## Mg<sub>4</sub>Te<sub>5</sub>Zn in I-4
HSE06 results
calculated minimum direct energy gap: 3.10 eV

## GeInTe<sub>3</sub> in R-3
HSE06 results
calculated minimum direct energy gap: 1.11 eV

## CuBO2 in R-3m
r²SCAN results
calculated minimum direct energy gap: 2.21 eV

## cesium tetrafluoroaluminate in I4<sub>1</sub>/a
r²SCAN results
calculated minimum direct energy gap: 7.91 eV

## Br<sub>7</sub>Cs<sub>6</sub>S<sub>3</sub> in P2
HSE06 results
calculated minimum direct energy gap: 3.20 eV

## vanadia in Pmna
HSE06 results
calculated minimum direct energy gap: 3.35 eV
measured: V2O5 (Pmmn): smallest direct gap 2.3 eV (powder, diffuse reflectance)

## SrCdAsH in P3m1
HSE06 results
calculated minimum direct energy gap: 1.89 eV

## Cl<sub>2</sub>GeO in Cmc2<sub>1</sub>
HSE06 results
calculated minimum direct energy gap: 5.98 eV